In experiments on Mg2GeO4 (spinel, Fd-3m), the optical gap is 5.1 eV (film, spectroscopic ellipsometry). Within derived from HSE06 and from r²SCAN's bands fitted to HSE06's (with spin-orbit coupling), magnesium orthogermanate (Mg2GeO4) (P4122) (temperature: 300, bands: hse06, carriers: electrons, doping: 19) is found to have a computed fundamental gap including spin–orbit effects of 5.70 eV.
Mg2NF (Pmma) was studied in r2SCAN meta-GGA, where its static dielectric constant equals 8.8.
In experiments on K2SiF6 (Fm-3m), the optical gap is 9.6 eV (powder, 7.3 K, exciton peak in synchrotron VUV luminescence excitation spectrum). Within HSE06 hybrid DFT, cubic potassium fluorosilicate is found to have a computed band gap of 9.93 eV.
Within r²SCAN+rVV10, TlPb2SbTe4 (Cmmm) is found to have a V/N of 33.7 Å³ per atom.
lanthanum oxybromide (LaOBr) (P4/nmm) was studied in r2SCAN meta-GGA, where its ion-clamped dielectric constant equals 4.30, its lowest zone-center optical phonon frequency equals 90 1/cm, its highest optical phonon frequency for q → 0 including the nonanalytic term equals 528 1/cm and its smallest principal static dielectric constant equals 10.72.
Within r²SCAN+U, Mg3MoO6 (R3) is found to have a bulk modulus K of 151 GPa.
Y2B3H (R-3m) was studied in r2SCAN meta-GGA, where its formation energy from the elements equals -0.62 eV per atom.
Within r2SCAN meta-GGA, LuB2C (R-3m) is found to have a theoretical density of 8.11 g/cm3, an energy relative to the most stable decomposition products of 100 meV atom⁻¹, a cohesive energy of 6.61 eV per atom and a density of states at the Fermi energy of 0.20 per eV per atom.
Within rev-vdW-DF2, ordered Hf0.5Ti0.5F4 (Amm2) is found to have a magnetization M of 0.00 μB per atom.
LaMg4Pd2Pt2 (I4/mmm) was studied in DFT (PBEsol), where its V/N equals 18.5 Å³ per atom.
Within r²SCAN+rVV10, InGaS3 (R3m) is found to have a highest hole effective mass in any crystal direction of 26.75 mₑ, a splitting between the top two valence bands at the VBM of 0.27 eV, a minimum interband spacing to the next-higher band over near-edge electron states of 2.08 eV, a smallest energy separation to the next band among states near the valence band maximum of 0.00 eV, an energy separation between the CBM and the opposite-spin conduction band edge of 0.00 eV and an absolute VBM offset between spin channels of 0.00 eV.
Th2CN (R-3m) was studied in r2SCAN meta-GGA, where its V/N equals 18.4 Å³ per atom.
Within r²SCAN+rVV10, BaSrSbO4 (P1) is found to have a magnetization M of 0.00 μB per atom.
SrCuP (P63/mmc) was studied in r²SCAN+rVV10, where its magnetization M equals 0.00 μB per atom.
Experiment gives TiS2 (C6, P-3m1) a density of 3.27 g/cm³. Within vdW-DF3-opt2, TiS2 (R-3m) is found to have a theoretical density of 3.20 g/cm3, an energy relative to the most stable decomposition products of 15 meV atom⁻¹ and a density of states at the Fermi energy of 0.13 per eV per atom.
gallium oxychloride (GaOCl) (Pca21) was studied in derived from perturbation theory for the dielectric response (r²SCAN), where its birefringence in the layer plane equals 0.016.
Within HSE06 hybrid DFT, PbHgZrS4 (I-4) is found to have a V/N of 26.6 Å³ per atom.
K5BiWO4 (P21) was studied in r2SCAN meta-GGA, where its theoretical density equals 3.70 g/cm3, its energy relative to the most stable decomposition products equals 10 meV atom⁻¹ and its cohesive energy equals 4.04 eV per atom.
Within r2SCAN meta-GGA, SrBeO2 (Cmce) is found to have an effective mass of electrons of 0.50 mₑ.
W2ReOs4BeB2 (P2/m) was studied in r2SCAN meta-GGA, where its theoretical density equals 18.45 g/cm3, its energy relative to the most stable decomposition products equals 64 meV atom⁻¹, its cohesive energy equals 7.39 eV per atom and its density of states at the Fermi energy equals 0.45 per eV per atom.
Within r2SCAN meta-GGA, LiNb2O5 (Cc) is found to have a computed band gap of 0.00 eV.
ZnThN2 (Cmc21) was studied in HSE06 hybrid DFT, where its computed band gap equals 2.26 eV.
K2AgPBr6 (R-3) was studied in r²SCAN+rVV10, where its theoretical density equals 3.97 g/cm3, its energy relative to the most stable decomposition products equals 47 meV atom⁻¹ and its cohesive energy equals 2.74 eV per atom.
YBiN2 (R-3m) was studied in r²SCAN+rVV10, where its magnetization M equals 0.00 μB per atom.
Cs2TeO4 (Pnma) was studied in r²SCAN+rVV10, where its formation energy from the elements equals -1.58 eV per atom.
Within r2SCAN meta-GGA, Li2CaNiH4 (I-42m) is found to have a computed band gap of 1.08 eV.
Within r²SCAN, for the best-conducting or the mean polarisation, L12 Pt3In (Pm-3m) is found to have a ħω_p of the lowest plasmon (most conductive polarisation or polarisation average) of 22.95 eV.
Within a thermal average over PBEsol's bands (fitted to HSE06's), calcium stannate (CaSnO3) (R-3) (carriers: electrons) is found to have an electron conductivity mass m*_c from the HSE06 band structure of 0.395 mₑ.
Within r2SCAN meta-GGA, TlInBr2 (Pmmn) is found to have a highest hole effective mass in any crystal direction of 0.79 mₑ, a splitting between the top two valence bands at the VBM of 0.31 eV, a minimum interband spacing to the next-higher band over near-edge electron states of 0.60 eV, a smallest energy separation to the next band among states near the valence band maximum of 0.10 eV, an energy separation between the CBM and the opposite-spin conduction band edge of 0.00 eV and an absolute VBM offset between spin channels of 0.00 eV.
Within r²SCAN+rVV10, InGa2AsP2 (C2) is found to have a highest hole effective mass in any crystal direction of 0.55 mₑ, a splitting between the top two valence bands at the VBM of 0.01 eV, a minimum interband spacing to the next-higher band over near-edge electron states of 0.37 eV, a smallest energy separation to the next band among states near the valence band maximum of 0.00 eV, an energy separation between the CBM and the opposite-spin conduction band edge of 0.00 eV and an absolute VBM offset between spin channels of 0.00 eV.
In the lab, UO3 (P21) shows a band gap of 2.17 eV (experimental value quoted from Idriss). uranium(VI) oxide (UO3) (P-3m1) was studied in HSE06 hybrid DFT, where its computed lowest direct bandgap equals 3.72 eV.
Within time-dependent r²SCAN, C3H (P63/mcm) is found to have a main EELS peak energy (TDDFT) of 30.2 eV.